hexagonal NaScS2 (space group P6_3/mmc) was studied in r2SCAN meta-GGA, where its atomic volume equals 20.3 Å^3/atom.

monoclinic Mo3SSe5 (space group Cm) ((001) biaxial strain, ε = -0.75%) was studied in rev-vdW-DF2, where its hole effective mass (harmonic mean over directions) equals 0.924 m_e, its E_strain equals 1.035 meV/atom and its direction-averaged in-plane stress σ_ip (positive for tension) equals -0.960 GPa.

Within HSE06+D3, triclinic C4H10N4S2 (space group P-1) (pressurized to 4 GPa) is found to have a theoretical VBM–CBM gap of 4.46 eV.

cubic YCuO3 (space group Pm-3m) was studied in HSE06 hybrid DFT, where its theoretical VBM–CBM gap equals 0.00 eV.

zinc-blende strontia was studied in optB88-vdW, where its atomic volume equals 21.9 Å^3/atom. Experimentally, SrO (Fm-3m) has a volume of 17.18 Å³/atom (diffraction).

CuC2N3 (space group Cmcm) (+1.2% shear strain between [001] and [100]) was studied in r2SCAN+D3(BJ), where its E_onset (α = 10 μm⁻¹) equals 2.788 eV, its R at 589 nm equals 17.53 %, its 589 nm refractive index equals 2.441, its imaginary part of the refractive index at 589 nm equals 0.000, its 193 nm refractive index equals 1.606 and its imaginary part of the refractive index at 193 nm equals 1.156.

hexagonal YCsO2 (space group P6_3/mmc) was studied in HSE06 hybrid DFT, where its theoretical VBM–CBM gap equals 2.36 eV.

Within SG4, Pb4SSe2Te (space group P4/mmm) is found to have an atomic volume of 28.9 Å^3/atom.

Within DFT-LDA, Sn3As4 (space group P-43m) (at 2 GPa) is found to have a minimum optical phonon frequency ω_min at the Γ point (imaginary modes negative) of 58.49 cm-1.

YNiSb (space group F-43m) (-0.8% biaxial strain in the (001) plane) was studied in DFT (PBEsol) (remark: doubtful), where its direction-averaged in-plane stress σ_ip (positive for tension) equals -2.011 GPa.

hexagonal Nb5Ta (space group P-62m) was studied in r2SCAN-L, where its E_form equals 0.29 eV per atom.

Within DFT (PBEsol), orthorhombic Ti4GeN2 (space group Cmcm) (uniaxial ε_[100] = +3%, ε_⊥ = 0) is found to have a density of states within about 0.4 eV of the Fermi energy of 0.485 states/eV per atom.